DFT results

CH8AsN3O4 in P21/c by r2SCAN+rVV10 → mean Bader charge (C) 1.86 e, mean Bader charge (H) 0.53 e, mean Bader charge (As) 2.81 e, mean Bader charge (O) -1.24 e, mean Bader charge (N) -1.33 e
Sn3ZnSc5 in P63/mcm, hexagonal by DFT-r2SCAN → net moment 0.00 μB per atom
Sr2NiMoO6 in P21/c by r2SCAN+U → largest spin moment within a sphere 1.70 μB, best other order less best altermagnet -14 meV per magnetic atom [experiment: Sr2NiMoO6 (I4/m): ordered moment = 1.88 μB (for Ni, at 20 K, by neutron diffraction, on a powder)]
VRbP2O7 in P21/c, monoclinic by r2SCAN+U → mean spins with what they induce (V) 2 μB